Computed values

[GGA-PBE] Pt3PdGeSi3 in Pm, +2% uniaxial strain along [100]: near-Fermi-level density of states (DOS, window half-width ≈ 0.2 eV) = 0.238 states/eV per atom
[r²SCAN] WTi in No. 65 (remark: without LO-TO splitting): highest optical phonon frequency at Γ = 238 cm-1
[r²SCAN] chalcopyrite CuInSe2 in I-42d: a-axis lattice constant = 5.804 Å, cell parameter along the c axis = 11.67 Å, ρ_calc = 5.681 g/cm³, average nearest-neighbor distance = 2.472 Å; vs experiment: a = 5.781, c = 11.642 Å, density = 5.77 g/cm³ (chalcopyrite)
[revTPSS] Ce2NiSi3 in P-6m2 (remark: doubtful): near-Fermi-level density of states (DOS, window half-width ≈ 0.2 eV) = 0.965 states/eV per atom
[GGA-PBEsol] Sc2TeO6 in No. 148: volume = 15 Å3/atom
[GGA-PBEsol] MnCo in No. 166, +1.2% shear strain between [11-20] and [0001] (remark: doubtful): net magnetic moment μ = 0.0 μB per atom
[GFN1-xTB (tight binding)] Ti3SiO8 in No. 12, +0.8% biaxial strain in the (001) plane (remark: doubtful): conduction-band effective mass = 1.68 m0
[GLLB-SC] Sc2Ge2Te5 in No. 164: conduction-band effective mass = 0.49 m0
[GGA-PBEsol] Si2CGe in P-4m2: volume = 15 Å3/atom
[GLLB-SC] Sn5O6 in No. 14, +3.6% uniaxial strain along [001] (remark: doubtful): m_h* (harmonic average over directions) = 0.821 m0
[HSE06@PBE] AlB3N4 in Pm, +1% uniaxial strain along [100]: theoretical VBM–CBM gap = 4.3 eV
[PBE+D3(BJ)] demicheleite-(Cl) (BiSCl), -0.5% biaxial strain in the (001) plane: volume = 25 Å3/atom; vs experiment: unstrained BiSCl (Pnma): volume = 25.33 Å³/atom (diffraction)